Simulation summary

1. MgBe4Se2S3 (space group P3m1, No. 156): HSE06 theoretical smallest direct gap 4.08 eV
2. BiGaSn2O8 (space group Immm, No. 71): HSE06 theoretical smallest direct gap 1.50 eV
3. CdGeAs2 (space group Pna21, No. 33): HSE06 theoretical smallest direct gap 0.58 eV, theoretical E_g^SOC 0.51 eV; vs experimental value: CdGeAs2 (I-42d): band gap = 0.57 eV; CdGeAs2 (chalcopyrite, I-42d): band gap = 0.53 eV (298 K)
4. Bi2O3 (space group I-43d, No. 220): HSE06 theoretical smallest direct gap 3.93 eV; vs experimental value: Bi2O3 (β, tetragonal, P-421c): band gap = 2.58 eV
5. Al2Te3 (space group I-42d, No. 122): HSE06 theoretical smallest direct gap 3.12 eV, theoretical E_g^SOC 3.03 eV; vs experimental value: Al2Te3 (hexagonal, P63mc): band gap = 2.3 eV; Al2Te3 (wurtzite, P63mc): optical gap = 2.2 eV (300 K)
6. NaBaHfSbO6 (space group F-43m, No. 216): HSE06 theoretical smallest direct gap 5.36 eV, volumetric mass density 6.96 g/cm^3, E_hull (compound itself excluded from the hull) 21 meV per atom
7. AgNbO3 (space group P4mm, No. 99): HSE06 theoretical smallest direct gap 3.16 eV; vs experimental value: AgNbO3 (Pbcm): band gap = 2.8 eV (polycrystal, UV-vis absorption)
8. In2V2O7 (space group Fd-3m, No. 227): HSE06 theoretical smallest direct gap 2.64 eV, volumetric mass density 6.24 g/cm^3, E_hull (compound itself excluded from the hull) 91 meV per atom
9. KBiTiO4 (space group P21/c, No. 14): HSE06 theoretical smallest direct gap 4.16 eV
10. Mg4Cd4O(O2)F12 (space group R3m, No. 160): HSE06 theoretical smallest direct gap 3.75 eV, theoretical E_g^SOC 3.72 eV
11. Ac2TiO5 (space group Pnma): HSE06 theoretical smallest direct gap 4.87 eV, theoretical E_g^SOC 4.65 eV
12. PbTiSnO6 (space group Pca21): HSE06 theoretical smallest direct gap 2.60 eV, theoretical E_g^SOC 2.60 eV
13. Ca3Ga4O9 (space group Cmm2, No. 35): HSE06 theoretical smallest direct gap 4.44 eV, theoretical E_g^SOC 4.44 eV, volumetric mass density 4.20 g/cm^3, E_hull (compound itself excluded from the hull) -2 meV per atom
14. GaAl3Te4 (space group R-3m): HSE06+D3 theoretical smallest direct gap 0.62 eV, volumetric mass density 4.68 g/cm^3
15. Sr3CoNbO7 (space group Aea2, No. 41): HSE06 theoretical smallest direct gap 2.55 eV, volumetric mass density 5.42 g/cm^3, E_hull (compound itself excluded from the hull) 23 meV per atom
16. RbNaGe2O5 (space group P21/c, No. 14): HSE06 theoretical smallest direct gap 4.82 eV, theoretical E_g^SOC 4.82 eV, volumetric mass density 3.84 g/cm^3, E_hull (compound itself excluded from the hull) 2 meV per atom